| compound | symmetry | case | functional | remark | result | lab value |
|---|---|---|---|---|---|---|
| alpha-CsCl | - | (110) face, thickness t = 14.4 Å | HSE06@PBE | - | conduction band minimum below the vacuum level 0.77 eV | - |
| Cu2Co | I4/mmm, #139 | (100) face, thickness t = 4.9 Å | DFT (r2SCAN) | - | electronic density of states near the Fermi level (within about 0.2 eV) 0.683 states/eV per atom; spin polarisation near the Fermi level -54.17 %; highest spin moment of any atom 1.970 μ_B | - |
| rock-salt HfC | Fm-3m | neutral C vacancy, 32-atom cell | DFT (r2SCAN) | - | average outward breathing displacement of the defect's nearest neighbours 0.081 Å; largest host-atom relaxation distance 0.081 Å | - |
| wurtzite GaSb | P63mc | (11-20) surface, 10.7 Å film | PBE+D3 | doubtful: it includes the strain energy of another functional's geometry | E_surf 0.56 J m⁻² | - |
| WZrN2 | P3, #143 | titanium substituting for zirconium (Ti_Zr) (3-fold site), 1/9 substitution | DFT (r2SCAN) | doubtful: it includes the strain energy of another functional's geometry | substitutional energy 0.05 eV | - |
| GeSiCSn | P3m1, #156 | - | DFT (PBEsol) | - | electronic density of states near the Fermi level (within about 0.2 eV) 0.069 states/eV per atom | - |
| L12 Au3Ni | - | - | DFT (PBEsol) | doubtful | electronic density of states near the Fermi level (within about 0.2 eV) 0.614 states/eV per atom; average electron speed at the Fermi level 5.200 10⁵ m/s | - |
| rutile SnO2 | P4_2/mnm, #136 | (100) face, thickness t = 7.2 Å | HSE06@PBE | - | ionization potential 9.16 eV | SnO2 (rutile, P42/mnm): ionisation energy = 8.5 eV |
| MoZr3C4 | R-3m, #166 | - | TPSS | - | electronic density of states near the Fermi level (within about 0.4 eV) 0.269 states/eV per atom | - |
| Ge-I | - | (001) face, H-capped slab of thickness 10.0 Å | rSCAN | - | calculated bandgap 1.46 eV | - |
| Ag3Au | P6_3/mmc, #194 | (0001) face, thickness t = 7.0 Å | DFT (PBEsol) | doubtful | electronic density of states near the Fermi level (within about 0.2 eV) 0.512 states/eV per atom | - |
| TiSiO4 | Cmmm | - | DFT (PBE) | - | a 6.296 Å; lattice constant b 6.360 Å; length of lattice vector c 2.805 Å | - |